Simulation summary

Task: estimate the CAM-B3LYP result for α-Si3N4 (P31c) (+2.25% shear strain between [0001] and [11-20]).
Answer: calculated min. direct gap 9.525 eV
When unstrained Si3N4 (P31c) is measured, the optical gap is 5.6 eV (powder, diffuse reflectance edge).

Q: What does optB88-vdW give for Zr3S4Te2 (No. 156) (-2% biaxial strain parallel to (0001))?
A: The density of electronic states g(E) within roughly 0.2 eV on either side of the Fermi level is 0.271 states/eV per atom.